crystal  symmetry  case  experiment  functional  remark  result
tetragonal Hf₅Te₄  I4/m, #87  -  -  DFT-PBEsol  -  magnetic moment 0.0 μB per atom
hexagonal CHf₂N  P6₃/mmc, #194  -  -  DFT (r2SCAN)  -  magnetic moment 0.0 μB per atom
ReTeSe  P-1  -  -  r2SCAN+rVV10  -  bulk modulus 50 GPa
tetragonal BaKMoO₆Sc  P4/nmm, #129  -  -  DFT (r2SCAN)  -  formation energy -2.9 eV per atom
monoclinic Mo₃N₁₂Ti₈  C2/m, #12  rich: N  -  DFT (r2SCAN)  -  surface energy of the lowest termination of the easiest face at the N-rich limit 1.59 J/m²; work function of the lowest termination of the easiest face at the N-rich limit 2.85 eV
monoclinic BiCl₄Cu  P2₁/c, #14  -  -  hybrid DFT (HSE06)  -  computed least direct gap 3.19 eV; computed band gap with spin-orbit coupling 2.26 eV
rhombohedral Mn₄Ni₄O₂₄TaTi₇  R3, #146  -  -  DFT (r2SCAN)  -  shear modulus 73 GPa; Young's modulus 192 GPa
tetragonal O₅SSeSm₂Zr₂  P4/nmm, #129  -  -  DFT (r2SCAN)  -  density 5.81 g/cm³; energy above competing phases 8 meV/atom
orthorhombic CsMgO₄P  Pnma, #62  (101) surface  -  DFT (r2SCAN)  -  ionization energy 4.9 eV
LTT La₂NiO₄  -  (113) surface  -  DFT (r2SCAN)  -  surface energy 1.1 J/m²
orthorhombic Ca₃KNi₃P₉Ru₆  Fmmm, #69  -  -  DFT (r2SCAN)  -  volume 17 Å³ per atom
monoclinic Ge₃H₂O₇  C2, #5  -  -  a learned potential, on slabs that it relaxed and DFT didn't  -  mean surface energy of the equilibrium shape, from slabs that a learned potential relaxed and DFT didn't 0.37 J/m²; share of the equilibrium shape on its main form of face, from slabs that a learned potential relaxed and DFT didn't 83 %; flatness of the equilibrium shape, from slabs that a learned potential relaxed and DFT didn't 7.89; elongation of the equilibrium shape, from slabs that a learned potential relaxed and DFT didn't 1.28; sphericity of the equilibrium shape, from slabs that a learned potential relaxed and DFT didn't 0.46
monoclinic AuC₂SbTa₃  P2₁/m, #11  -  -  DFT-PBEsol  -  volume 15 Å³ per atom
monoclinic ordered Hg₀.₃Zn₀.₇SiAs₂  C2, #5  (110) surface  -  DFT (r2SCAN)  may be polar  surface energy 0.8 J/m²
V4S7  C2/m  -  -  r2SCAN+rVV10  -  volume 18 Å³ per atom
rhombohedral N₇Sc₅Ti₄  R3̄m, #166  -  -  r2SCAN, for its lowest face  -  surface energy 1.47 J/m²; work function 3.19 eV
cubic N₈NbTi₇  Fm3̄m, #225  -  -  DFT (r2SCAN)  -  volume 10 Å³ per atom
tetragonal Pr₂Se₂Te  I4̄2d, #122  -  -  r2SCAN+rVV10  -  shear modulus 33 GPa; Young's modulus 83 GPa
Sc6GeS5  P6322  -  -  DFT-PBEsol  -  density 3.92 g/cm³; energy above competing phases 16 meV/atom; states at Fermi level 0.38 per eV per atom
rutile CoO₂  -  -  CoO2 (Cm): volume 10.12 Å³/atom (diffraction)  DFT (r2SCAN)  -  volume 9 Å³ per atom
Gd2O3  Cmce  -  Gd2O3 (cubic D5_3, Ia-3): density 7.407 g/cm³  DFT (r2SCAN)  -  density 8.39 g/cm³; energy above competing phases 105 meV/atom; cohesive energy 6.93 eV/atom
cubic Ag₂Bi₂La₂O₂₂Sb₃Ta₃  P23, #195  -  -  DFT (r2SCAN)  -  computed least direct gap 1.93 eV
tetragonal AlGaRu₂Si  I4mm, #107  -  -  DFT (r2SCAN)  -  volume 13 Å³ per atom
InRe7Te8Se8Cl32  P1  -  -  HSE06+D3  -  volume 27 Å³ per atom